| formula | symmetry | system | experiment | functional | remark | result |
|---|---|---|---|---|---|---|
| Mo2W2S3Se5 | P3m1 | +1.5% biaxial strain in the (0001) plane | - | PBE+D3(BJ) | - | volume 19.2 Å^3/atom |
| Hf3Al3C5 (hafnium aluminum carbide) | P63/mmc | at 6 GPa | - | DFT-PBE | - | volume 11.7 Å^3/atom |
| magnesium thioindate (MgIn2S4) | Fd-3m | - | - | DFT-PBEsol | - | electron effective mass m* 0.38 m_e |
| ScYO3 (scandium yttrium oxide) | R32 | - | - | DFT-PBE | - | volume 13.3 Å^3/atom |
| Au-Ga compound AuGa3 | Amm2 | - | - | DFT-PBEsol | - | unit-cell parameter a 5.971 Å; lattice constant b 2.862 Å; cell parameter along the c axis 8.214 Å; ρ 9.609 g cm⁻³; mean NN distance 2.673 Å; minimum distance from Au to any other atom 2.666 Å |
| AuScTe2 (gold scandium telluride) | R3m | - | - | DFT-r2SCAN | doubtful: it includes the strain energy of another functional's geometry | formation energy -0.75 eV atom⁻¹ |
| Ba-Eu-Al compound Ba2Eu2Al5 | P63/mmc | - | - | PBE+U | - | formation energy -0.25 eV atom⁻¹ |
| Mo-Nb compound MoNb | P4/mmm | - | - | PET-OMat-S (machine-learned potential) | - | lowest optical-branch frequency at the BZ center (negative for an imaginary mode) 99.54 cm^-1 |
| ZnMnCl2Br2 | C2/m | - | - | r2SCAN0 | - | calculated bandgap 4.99 eV |
| Ti-Nb compound Ti5Nb | Pmmm | - | - | DFT-PBE | - | mean density of states in a window of roughly ±0.2 eV centred on EF 1.735 states/eV per atom |
| YInN2 (yttrium indium nitride) | P3m1 | - | - | DFT-r2SCAN | - | calculated lowest direct bandgap 1.082 eV |
| CdZnIn4O8 | F-43m | - | - | DFT (LDA) | - | volume 12.8 Å^3/atom |
| potassium aurate(III) (KAuO2) | Cmcm | -1% uniaxial strain along [001] | - | DFT-PBE | - | distance from K to its farthest first-shell neighbor 2.909 Å; mean lateral strain ε_lat 0.292 % |
| CdGe2SiS5 | Cm | on the lattice of PbGe2SiS5 | - | HSE06@PBE | - | calculated lowest direct bandgap 1.572 eV |
| 1T-NbTe2 | P-3m1 | +2.25% shear strain between [1-100] and [0001] | - | DFT (LDA) | - | mean density of states in a window of roughly ±0.2 eV centred on EF 0.635 states/eV per atom; mean Fermi velocity ⟨vF⟩ 4.692 10⁵ m/s; E_strain 0.989 meV per atom; tangential stress 0.577 GPa |
| cubic perovskite MoCaO3 | Pm-3m | on the lattice of SrMoO3 | - | DFT-PBEsol | - | mean NN distance 2.138 Å; mean bond length between the Ca site and its 12 nearest neighbours 2.793 Å |
| WO3 | Pm-3m | -3% uniaxial strain along [110], other dimensions held | unstrained WO3 (P21/c): electron mass 0.9 m_e (298 K, approximate value) | DFT-r2SCAN | doubtful | electron effective mass m* 0.26 m_e |
| AlPN2 | P-6m2 | - | - | PBE+D3(BJ) | - | mean density of states in a window of roughly ±0.2 eV centred on EF 0.380 states/eV per atom; mean Fermi velocity ⟨vF⟩ 5.032 10⁵ m/s |
| HfZr3Se8 (hafnium zirconium selenide) | Pmmm | - | - | DFT-HSE06 | - | calculated bandgap 0.00 eV |
| TaSiC2 | P3m1 | +2.25% shear strain between [11-20] and [1-100] | - | DFT-PBE | - | mean density of states in a window of roughly ±0.2 eV centred on EF 0.485 states/eV per atom; mean Fermi velocity ⟨vF⟩ 3.307 10⁵ m/s |
| NbPtS2Se2 | P-6m2 | - | - | DFT-PBEsol | - | mean density of states in a window of roughly ±0.2 eV centred on EF 0.674 states/eV per atom |
| Cu2InGaO4 | P-3m1 | - | - | PBE+D3 | - | lowest optical-branch frequency at the BZ center (negative for an imaginary mode) 43.24 cm^-1 |
| cubic perovskite calcium titanium oxide | - | at 3 GPa | CaTiO3 (Pnma) at ambient pressure: volume 11.17 Å³/atom (diffraction) | DFT-PBEsol | - | volume 11.2 Å^3/atom |
| B1 barium monoxide | - | - | - | DFT-PBEsol | - | volume 20.9 Å^3/atom |
| Pb8SeTe7 | C2/m | - | - | DFT-PBE | doubtful | reciprocal of the direction-averaged inverse hole effective mass 0.131 m_e |
| CdHg2Te3 (cadmium mercury telluride) | Imm2 | - | - | DFT-PBEsol | - | distance from Te to its farthest first-shell neighbor 2.823 Å |
| InGa2AlO6 | R3 | +3% uniaxial strain along [0001], other dimensions held | - | DFT (LDA) | - | calculated lowest direct bandgap 2.401 eV |
| V2Sr5SbO10 | Cm | - | - | DFT-r2SCAN | - | maximum local spin moment 1.620 μB |
| NaNdS2 (sodium neodymium sulfide) | R-3m | +1% biaxial strain in the (0001) plane | - | r2SCAN+D3(BJ)-ATM | - | maximum local spin moment 3.003 μB; E_strain 1.628 meV per atom; ⟨σ∥⟩ (tension positive) 1.085 GPa |
| ZrSi5C2Ge4 | Cm | - | - | DFT-r2SCAN | - | mean bond length between the Zr site and its 3 nearest neighbours 2.221 Å |
| NiAl2In | P2/m | -2.4% biaxial strain in the (001) plane | - | PET-OMAD-S (machine-learned potential) | - | E_strain 7.385 meV per atom; ⟨σ∥⟩ (tension positive) -3.084 GPa |
| bismuth orthotantalate (BiTaO4) | Cmmm | - | - | TPSS | - | electron effective mass m* 0.64 m_e |